TPSS run on L12 InNi3, in the ferromagnetic phase (remark: doubtful: it includes the strain energy of another functional's geometry) finished: formation energy from the elements = -0.1 eV atom⁻¹; vs observed: InNi3 (P63/mmc): formation enthalpy = -46.93 kJ/mol (298.15 K, experimental value quoted from Schmid)
r²SCAN run on tetragonal LaBaO (#129) finished: formation energy from the elements = -2.0 eV atom⁻¹
PET-OMat-S (machine-learned potential) run on cubic W3Ni (#225) finished: formation energy from the elements = 0.3 eV atom⁻¹
PET-OMat-S (machine-learned potential) run on tetragonal GaNiCoTa (#111) finished: formation energy from the elements = -0.3 eV atom⁻¹
mBEEF run on tetragonal AuTa (#123) finished: formation energy from the elements = -0.1 eV atom⁻¹
PBEsol run on tetragonal MgEu4Sr (#123) finished: formation energy from the elements = 0.0 eV atom⁻¹
PET-OMat-S (machine-learned potential) run on tetragonal In3Gd2Ce (#123) finished: formation energy from the elements = -0.5 eV atom⁻¹
PBEsol+D3(BJ) run on rhombohedral CuAg3Br8 (#166) (remark: doubtful: it includes the strain energy of another functional's geometry) finished: formation energy from the elements = -0.3 eV atom⁻¹